First-principles data

At the HSE06 hybrid DFT level, ZnInAsSe (space group Pmn2₁) shows a calculated energy gap of 1.05 eV. According to HSE06+D3, ZrOTe (space group P4/nmm) has a calculated energy gap of 1.17 eV. At the HSE06 hybrid DFT level, Rh₁₆W₇O₄₄(ClO₄) (space group Fmmm) shows a calculated energy gap of 0.78 eV. At the HSE06 hybrid DFT level, Bi8PtSi7O28 (space group P1) shows a calculated energy gap of 1.49 eV. According to r2SCAN+rVV10, PrZn (space group P63/mmc) (remark: 4f levels left out) has a calculated energy gap of 0.00 eV. At the HSE06 hybrid DFT level, VMo₂O₆ (space group P4₂/mnm) shows a calculated energy gap of 0.79 eV. According to HSE06 hybrid DFT, monoclinic Cu2GeS3 (space group Cc) has a calculated energy gap of 1.20 eV. Experiment gives it a band gap of 1.59 eV (exciton photoluminescence). At the HSE06 hybrid DFT level, IrAsSe (space group P2₁3) shows a calculated energy gap of 2.12 eV. According to HSE06 hybrid DFT, Ba₂HfO₄ (space group I4/mmm) has a calculated energy gap of 4.86 eV. At the HSE06+D3 level, ScInS3 (space group I41/amd) shows a calculated energy gap of 2.49 eV. At the HSE06 hybrid DFT level, SnIrSe (space group Pbca) shows a calculated energy gap of 1.24 eV. According to DD-r2SCANH with spin-orbit coupling, Hg₂Mo₂O₇ (space group P1̄) has a calculated energy gap of 3.53 eV.